Calculated properties

As measured, unstrained LaAlO3 (perovskite, R-3c) has a band gap of 5.6 eV.
Task: estimate the DFT-PBEsol result for rhombohedral perovskite lanthanum aluminate (+1.6% uniaxial deformation along [0001]).
Answer: computed band gap 3.89 eV

Task: estimate the DFT-HSE06 result for cubic CdMgPtSb (F-43m).
Answer: computed band gap 0.00 eV

Q: What does DFT-HSE06 give for Zr3Se2 (I4/mmm)?
A: The computed band gap is 0.00 eV.

As measured, unstrained GeO2 (rutile, P42/mnm) has a band gap of 4.68 eV (10 K, optical absorption).
Task: estimate the B3LYP result for rutile germanium dioxide (P42/mnm) (under uniaxial strain of +2% in the [110] direction, other dimensions fixed).
Answer: computed band gap 3.74 eV

In experiments on MgGeO3 (Pbca), the optical gap is 5.68 eV (polycrystal, 295 K, diffuse reflectance).
Q: What does WC give for post-perovskite magnesium metagermanate (Cmcm)?
A: The computed band gap is 2.90 eV.

Q: What does DFT-HSE06 give for In2Ga2P3Sb (R3m) (on the lattice of In2Ga2As3Sb)?
A: The computed band gap is 0.00 eV.

Q: What does vdW-DF-cx give for orthorhombic Al3GaPNAs2 (Amm2)?
A: The computed band gap is 0.00 eV.

Q: What does QSGW give for MgCN2 (P63/mmc) (+4.5% shear strain between [1-100] and [0001])?
A: The computed band gap is 7.10 eV.

Experimentally, HfO2 (phase not stated) has a band gap of 5.8 eV (approximate).
Q: What does DFT-r2SCAN give for tetragonal hafnium oxide (P42/nmc)?
A: The computed band gap is 5.26 eV.

Q: What does TASK give for tetragonal Y2SiMoO8 (I-4) ((001) biaxial strain, ε = +2.4%)?
A: The computed band gap is 2.79 eV.

Task: estimate the r²SCAN0 result for orthorhombic Y2OS2 (Ibam).
Answer: computed band gap 2.74 eV

Task: estimate the OFR2 result for TiRuNiAl (F-43m) (on the lattice of TiFeNiAl).
Answer: computed band gap 0.00 eV

Q: What does DFT-HSE06 give for orthorhombic AgAu2SF2 (Immm)?
A: The computed band gap is 0.00 eV.

Q: What does HSEsol give for orthorhombic TiNbRu3Ga (Amm2) (+1.5% uniaxial deformation along [001])?
A: The computed band gap is 0.00 eV.

Task: estimate the HSEsol result for hexagonal BaPt3Ge2 (P6/mmm).
Answer: computed band gap 0.00 eV

In the lab, Cd0.25Zn0.75S (alloy, P63mc) shows a band gap of 3.2 eV (film, optical absorption).
Task: estimate the B3LYP result for tetragonal ordered Cd0.25Zn0.75S (P-4m2).
Answer: computed band gap 3.15 eV

Q: What does DFT-r2SCAN give for trigonal CsKNa2Te2 (P-3m1)?
A: The computed band gap is 2.55 eV.

As measured, LiIO3 (P63) has a band gap of 4.37 eV (room-temperature experimental gap).
Task: estimate the AM05 result for α-lithium iodate.
Answer: computed band gap 2.63 eV

Q: What does DFT-HSE06 give for orthorhombic ScZnGaIn (Pmmm)?
A: The computed band gap is 0.00 eV.

Q: What does r²SCAN+D3(BJ) give for monoclinic Ga2Se2S (Cm) ((100) biaxial strain, ε = -4.5%)?
A: The computed band gap is 1.28 eV.

Q: What does HSE12s give for Ca6Al2C (C2/m)?
A: The computed band gap is 0.00 eV.

Task: estimate the DFT-PBEsol result for cubic Cs2NaIrO6 (Fm-3m).
Answer: computed band gap 0.46 eV

Experimentally, Cu2ZnSiS4 (phase not stated) has an optical gap of 3.25 eV (300 K, unpolarized, absorption).
Q: What does BEEF-vdW give for wurtzite-kesterite copper zinc silicon sulfide?
A: The computed band gap is 1.86 eV.

Task: estimate the HSEsol result for orthorhombic TaNb2Sb3 (Imm2) (at 1.5 gigapascals).
Answer: computed band gap 0.00 eV